Computed values

Q: What does r²SCAN+rVV10 give for C8H9Cl2NO4 in P-1?
A: The volume is 10.2 Å³/atom.
When it is measured, the volume is 10.96 Å³/atom (303 K, diffraction).

Task: estimate the r²SCAN+rVV10 result for FrAuS in Cmcm.
Answer: mean electron mass 0.45 m_e

Task: estimate the r²SCAN+rVV10 result for La3BiS6 in R-3.
Answer: computed least direct gap 2.71 eV and computed band gap with spin-orbit coupling 1.96 eV

Q: What does r²SCAN give for U4Ni11Ga20 in C2/m?
A: The states at Fermi level with spin-orbit coupling is 0.49 per eV per atom.

Q: What does r²SCAN give for NiGaSi in P4/nmm?
A: The nearest neighbours (Ni–Si) is 2.30 Å and the nearest neighbours (Ni–Ga) is 2.46 Å.

Task: estimate the HSE06 result for LiMn(SO4)F in P-1.
Answer: computed band gap 5.98 eV

Task: estimate the r²SCAN result for NbRu2Pt in P4/mmm.
Answer: volume 14.8 Å³/atom

Q: What does r²SCAN+rVV10 give for Cs3Hg2Cl7 in I4/mmm?
A: The electron density of states mass is 0.50 m_e, the effective density of conduction states at 300 K is 9e+18 per cm³, the distance to the next conduction band is 1.45 eV, the hole mass is 0.73 m_e, the hole density of states mass is 2.0 m_e and the effective density of valence states at 300 K is 7.3e+19 per cm³.

Task: estimate the r²SCAN+U result for LaYTi2O6 in Pmc21.
Answer: volume 12.2 Å³/atom

Task: estimate the r²SCAN+rVV10 result for C15H11BrF3NO2S in P21.
Answer: electron mass (along a) 2.4 m_e and electron mass (along b) 5.4 m_e

Q: What does r²SCAN give for Sc2IrGa3 in P63/mmc?
A: The computed band gap with spin-orbit coupling is 0.00 eV.

Q: What does r²SCAN give for La2Co2Al in Cmmm?
A: The nearest neighbours (Co–Co) is 2.26 Å, the nearest neighbours (Co–Al) is 2.82 Å and the nearest neighbours (La–Co) is 3.07 Å.

Q: What does r²SCAN+rVV10 give for Bi2Cu2ScO4S2 in I4/mmm?
A: The interband ε2 (0.5 eV) is 11, the interband ε2 (0.75 eV) is 1.0, the interband ε2 (1 eV) is 0.33, the interband ε2 (1.25 eV) is 0.76, the interband ε2 (1.5 eV) is 2.8 and the interband ε2 (2 eV) is 0.82.

Task: estimate the r²SCAN+rVV10 shifted to the HSE06 gap result for Rb2CdAsH in P21/m.
Answer: refractive index at long wavelengths 2.37, electronic permittivity 5.64, refractive index at 589 nm 2.89, birefringence at long wavelengths 0.460, birefringence at 589 nm 0.949 and onset of direct absorption at 1 per μm 2.25 eV

Task: estimate the r²SCAN+U result for PuVF6 in P-1.
Answer: net moment 0.88 μB/atom

Q: What does HSE06 give for BaCaTiF7 in P21/c?
A: The sizes of the largest moments within atomic spheres (Ti) is 0.70 μB.

Q: What does r²SCAN+rVV10 give for K2TlInCl6 in R3?
A: The hole mass (in the ab plane) is 2.0 m_e and the hole mass (along c) is 1.6 m_e.

Q: What does r²SCAN+U give for UCmO4 in R-3m?
A: The electron mass (in the ab plane) is 7.1 m_e and the electron mass (along c) is 13 m_e.

Task: estimate the r²SCAN result for Rb2Na4P6O18·6H2O in P-1.
Answer: bulk modulus 27 GPa

Task: estimate the r²SCAN result for La4Cu5As8 in Amm2.
Answer: nearest neighbours (Cu–As) 2.47 Å and nearest neighbours (La–As) 3.11 Å

Task: estimate the r²SCAN result for Mg2SiO4 in Fddd.
Answer: mean Bader charge (Mg) 1.77 e, mean Bader charge (Si) 3.30 e and mean Bader charge (O) -1.71 e

Q: What does r²SCAN give for Sr2Mg3Pd2 in C2/m?
A: The mean Bader basin volume (Sr) is 22.2 Å³, the mean Bader basin volume (Mg) is 14.1 Å³ and the mean Bader basin volume (Pd) is 45.0 Å³.

Task: estimate the r²SCAN result for Y2NiAg in P21/m.
Answer: resistivity times mean free path along worst axis 27.1 ×10⁻¹⁶ Ω m²

Q: What does r²SCAN give for FeCo2InN in P4/mmm?
A: The log moment slope with log volume is 0.74 and the hydrostatic bulk modulus is 199 GPa.